orthorhombic CsCdF2I in #47, (001) plane strained biaxially by -1% by PBE+D3(BJ) -> volume 27.0 Å3/atom
PdTe2, sheet, strained +1% along both in-plane axes by DFT-PBEsol -> direction-averaged hole mass m_h (harmonic mean) 1.051 m0, E_strain 1.513 meV per atom, average in-plane stress σ_2D (+ tensile, − compressive) 0.388 N/m
tetragonal Ba2HfS4 in #139, (100) plane strained biaxially by +0.75% by PET-MAD-S 1.6 (machine-learned potential) -> volume 27.9 Å3/atom
monoclinic Si2GeO6 in #5, ε_[010] = -1%, uniaxial by DFT (r2SCAN) -> computed smallest direct gap 5.483 eV
cubic HfO2 in #225 by DFT-PBE -> computed electronic band gap 3.88 eV; vs experiment: HfO2 (phase not stated): band gap 5.8 eV (approximate)
B2 AlRh in #221 by DFT-PBE (remark: doubtful) -> N(E) within ~0.2 eV of E_F 0.279 states/eV per atom
tetragonal BiSmCuO4 in #107 by DFT-PBE -> heat of formation -1.71 eV per atom
tetragonal La2FeAlO6 in #123 by DFT (r2SCAN) -> magnetic moment 0.50 μB per atom
tetragonal TaVSe5 in #107, at p = 2 GPa by DFT-PBEsol -> N(E) within ~0.2 eV of E_F 0.631 states/eV per atom
monoclinic Mo3VS7Se in #8 by GFN1-xTB (tight binding) (remark: doubtful: it relaxed to a cell whose proportions differ from the given one's by over 8%) -> N(E) within ~0.4 eV of E_F 0.436 states/eV per atom
monoclinic GeSn2N4 in #6 by PET-OMat-S (machine-learned potential) (remark: without LO-TO splitting) -> highest phonon wavenumber at q = 0 (without LO–TO splitting) 796 cm⁻¹
orthorhombic NaCuH2S2 in #49, (010) plane strained biaxially by +1% by DFT (r2SCAN) (remark: doubtful) -> direction-averaged hole mass m_h (harmonic mean) 1.744 m0
cubic ReCoCuPb in #216 by DFT-PBE (remark: doubtful) -> spin polarization near E_F 18.15 %
orthorhombic Co2NiSi6 in #71, ε_[001] = +0.5%, uniaxial by DFT-PBEsol -> N(E) within ~0.2 eV of E_F 0.234 states/eV per atom, E_strain 0.225 meV per atom, stress along the uniaxial loading direction (positive for tension) 1.175 GPa
Cd2Mg2S3Te in Pmmm, at 2 GPa by r2SCAN+D4 -> N(E) within ~0.2 eV of E_F 0.054 states/eV per atom
cubic Fe3AlH in #221 by PET-OMat-S (machine-learned potential) -> heat of formation -0.18 eV per atom
orthorhombic ZrHf2MoSi8 in #21, at the lattice parameters of ZrTi2MoSi8 by DFT-PBE -> average nearest-neighbor distance 2.544 Å, mean bond length between the Hf site and its 14 nearest neighbours 2.867 Å
trigonal Sn3STe2 in #156, P3m1 ordering, 17% unlike pairs by DFT (r2SCAN) (remark: doubtful: it includes the strain energy of another functional's geometry) -> heat of formation -0.29 eV per atom
rhombohedral Sc2O3 in #167 by DFT (r2SCAN) -> volume 11.7 Å3/atom; vs experiment: Sc2O3 (Ia-3): volume 11.89 Å³/atom (296 K, diffraction)
L11 CoPt in R-3m by DFT-PBE -> magnetic moment 1.09 μB per atom; vs experiment: CoPt (L1_0, P4/mmm): saturation moment per atom 0.95 μB (sample only partially ordered, neutron diffraction)
ScAlO3, sheet by hybrid DFT (HSE06) (remark: doubtful) -> EA 5.27 eV
L12 Mg3In in Pm-3m by PET-MAD-S 1.6 (machine-learned potential) -> volume 22.2 Å3/atom
orthorhombic Mo3WS8 in #44, (010) plane strained biaxially by +0.5% by DFT (LDA) -> direction-averaged hole mass m_h (harmonic mean) 0.627 m0, E_strain 0.817 meV per atom, average in-plane stress (tensile positive) 1.524 GPa
cubic Cs2PbGeCl6 in #225 by hybrid DFT (HSE06) -> computed electronic band gap 1.90 eV
trigonal NbCrCN in #156 by DFT-PBE -> bulk modulus 316 GPa
tetragonal K2CuFeH6 in #123 by DFT-PBE -> N(E) within ~0.2 eV of E_F 0.447 states/eV per atom, spin polarization near E_F -78.89 %, largest atomic spin magnetic moment 1.765 Bohr magnetons
Cr2Tl in I4/mmm, +3% biaxial strain in the (001) plane by PET-MAD-S 1.6 (machine-learned potential) -> lowest zone-centre optic mode frequency (negative when imaginary) 60.60 cm⁻¹
rhombohedral Hf3Zr2N5 in #166, (0001) plane strained biaxially by -2.25% by DFT-PBEsol -> relative change in the (0001) interplanar spacing 2.004 %
NiAs-type PtSn in #194, ε_[11-20] = -1%, uniaxial by DFT-PBEsol -> electronic density of states at the Fermi level N(E_F) 0.371 states/eV per atom, average Fermi velocity 9.844 10⁵ m/s, E_strain 0.327 meV per atom, stress along the uniaxial loading direction (positive for tension) -0.436 GPa
BeSc2P2Te in P-6m2 by DFT-PBE -> D_calc 3.289 g/cm3, average nearest-neighbor distance 2.373 Å, unit-cell edge length a 4.081 Å, c lattice constant 10.10 Å, mean bond length between the Te site and its 6 nearest neighbours 3.068 Å
hexagonal B2NAs in #187 by GFN1-xTB (tight binding) (remark: doubtful: it relaxed to a cell whose proportions differ from the given one's by over 8%) -> lowest zone-centre optic mode frequency (negative when imaginary) -428.1 cm⁻¹
L12-ordered Au3Cu, +1.5% (001) biaxial strain, out-of-plane dimension fixed by DFT-PBEsol -> average Fermi velocity 8.842 10⁵ m/s